Calculated properties

Calculations on Sn3Bi12S19Cl2 (space group Cm, No. 8) (intermediate pair) with r²SCAN+rVV10 (remark: doubtful) yield a defect pairing energy (negative when pairing is favourable) of 0.554 eV.

With DFT-r2SCAN, we obtain for Co6Fe3Al2In (space group Immm, No. 71) a ρ of 8.011 g/cm^3, a mean nearest-neighbour (NN) spacing of 2.437 Å, an a-axis lattice constant of 4.060 Å, a lattice parameter b of 5.780 Å, a unit cell dimension c of 12.19 Å and an avg. distance from Al to its 8 NNs of 2.463 Å.

Calculations on Hf8In3GaC4 (space group Imm2) with DFT-r2SCAN yield a calculated Eg of 0.0 eV.

Calculations on the (0001) face of FeCo2Ni2 (space group R-3m, No. 166) (10.1 Å thick film) with DFT-r2SCAN yield a D(E) averaged from about 0.2 eV below to about 0.2 eV above EF of 1.091 states/eV per atom, a spin polarisation in the vicinity of the Fermi level of -73.51 % and a maximum site-projected spin moment of 2.896 μB.

With rev-vdW-DF2, we obtain for a sheet of W2S2SeTe (space group Cm) (2 layers) a me* of 0.47 m₀.

With DFT-r2SCAN, we obtain for the (10-10) face of Pb6Se5Te (space group P-3m1, No. 164) (7.5 Å thick film) a surface energy per unit area of 0.4 J/m2.

Calculations on Hf3PtCu2Zn3 (space group P-62m, No. 189) with DFT-PBEsol yield a D(E) averaged from about 0.4 eV below to about 0.4 eV above EF of 0.703 states/eV per atom.

Calculations on the (110) face of Y3Ru2Zn (space group P4/mmm, No. 123) (9.6 Å thick film) with BEEF-vdW (remark: doubtful) yield a D(E) averaged from about 0.2 eV below to about 0.2 eV above EF of 0.795 states/eV per atom.

Calculations on a neutral Cr-on-Pt antisite in CrPt2Al (space group P4/mmm) (32-atom cell, from the pure elements) with SevenNet-l3i5 (machine-learned potential) yield an E_f of 0.9 eV.

With HSE06+D3(BJ), we obtain for a neutral Ta antisite on the Mo site in TaMoS2Se2 (space group Pmc21, No. 26) (24-atom cell, μi = μi(pure element)) (remark: doubtful: it includes the strain energy of another functional's geometry) an E_f of -0.8 eV.

With DFT-PBEsol, we obtain for the (11-20) surface of BaAuGe (space group P-6m2) (8.9 Å film) a D(E) averaged from about 0.2 eV below to about 0.2 eV above EF of 1.000 states/eV per atom.

With DFT-r2SCAN, we obtain for Au at the Pt position in Nb7Pt (space group R-3m, No. 166) (substituted fraction x = 1/4) a D(E) averaged from about 0.4 eV below to about 0.4 eV above EF of 0.797 states/eV per atom.

With EAM (force field), we obtain for TiCu3Ni2 (space group R3m, No. 160) an average volume per atom of 13 Å^3/atom.

With PET-OMat-S (machine-learned potential), we obtain for SrAuAg (space group Pnma, No. 62) an average volume per atom of 26 Å^3/atom.

With GLLB-SC, we obtain for Sn2PtSe6 (space group R-3, No. 148) a hole effective mass (harmonic mean over directions) of 0.394 m₀.

With EAM (force field), we obtain for Ni4Cu2Ag (space group Amm2) an average volume per atom of 12 Å^3/atom.

With DFT-PBEsol, we obtain for Ce2Pt5RhB2 (space group I4/mmm, No. 139) a ρ of 14.32 g/cm^3, a mean nearest-neighbour (NN) spacing of 2.328 Å, an a-axis lattice constant of 6.116 Å, a unit cell dimension c of 8.555 Å, an avg. distance from Rh to its 2 NNs of 2.135 Å and an avg. distance from Pt to its 2 NNs of 2.159 Å.

Calculations on Gd substituting for Ca in Ca2Al2O5 (space group Ima2) (1 in 8) with HISS yield a calculated widest DOS gap near the Fermi level EF of 4.705 eV, a calculated gap between the highest occupied and lowest unoccupied levels of 0.999 eV, a net spin magnetic moment per cell of 6 μB and a maximum site-projected spin moment of 6.831 μB.

With DFT-r2SCAN, we obtain for a neutral Y-site vacancy (site 2 of 2) in Y2SiMoO8 (space group C2, No. 5) (24-atom simulation cell) a net spin magnetic moment per cell of 3 μB and a maximum site-projected spin moment of 0.628 μB.

With SG4, we obtain for La4GePTe2 (space group P2/m, No. 10) a D(E) averaged from about 0.4 eV below to about 0.4 eV above EF of 0.345 states/eV per atom.

Calculations on AgInSe2 (space group C2/m, No. 12) with DFT-r2SCAN yield an average volume per atom of 23 Å^3/atom. Measurements on AgInSe2 (I-42d) find a volume of 27.00 Å³/atom (diffraction).

With DFT-r2SCAN, we obtain for the (010) face of MgIn2 (space group Cm, No. 8) (5.0 Å thick film) (remark: doubtful) a D(E) averaged from about 0.2 eV below to about 0.2 eV above EF of 0.327 states/eV per atom.

With DFT-r2SCAN, we obtain for a neutral Ni antisite on the Pt site in PtNi5Al6 (space group P4/mmm, No. 123) (48-atom cell, μi = μi(pure element)) an E_f of 0.6 eV.

Calculations on Br at the S position (site 3 of 8) in NbSn3S8 (space group P3m1, No. 156) (substituted fraction x = 1/24) with r²SCAN+SOC (remark: doubtful: it includes the strain energy of another functional's geometry) yield a substitutional energy of 0.3 eV.

Calculations on a neutral Pt antisite on the Zn site in PtZn2Al (space group P63/mmc, No. 194) (32-atom simulation cell) with optB88-vdW yield a D(E) averaged from about 0.4 eV below to about 0.4 eV above EF of 0.254 states/eV per atom.

Calculations on the (100) face of V5W2Cr (space group I4/mmm, No. 139) (8.5 Å thick film) with DFT-HSE06 yield a calculated Eg of 0.0 eV.

With PET-OMat-S+D3(BJ) (machine-learned potential), we obtain for a neutral Te-site vacancy (site 1 of 3) in Ga4Al4Te3Se5 (space group P3m1, No. 156) (48-atom cell, μi = μi(pure element)) an E_f of 1.8 eV.

Calculations on Ti2Cr2GaS8 (space group Imm2, No. 44) with DFT-r2SCAN yield an a-axis lattice constant of 7.024 Å, a lattice parameter b of 7.087 Å and a unit cell dimension c of 9.859 Å.

Calculations on Zn substituting for Cu in Cu2GaAlTe4 (space group I-42m) (1 in 8) with DFT-PBEsol yield a calculated gap between the highest occupied and lowest unoccupied levels of 0.000 eV.

With AM05, we obtain for the (110) surface of TaRuCoGa (space group F-43m) (8.5 Å film) a magnetic moment of 0.0 μB/atom.

With PET-OMat-S (machine-learned potential), we obtain for Ta5Sn (space group Cmmm, No. 65) a B0 of 174 GPa.

Calculations on Ba4Bi2S (space group I4/mmm, No. 139) with r²SCAN+SOC yield a calculated Eg of 0.5 eV.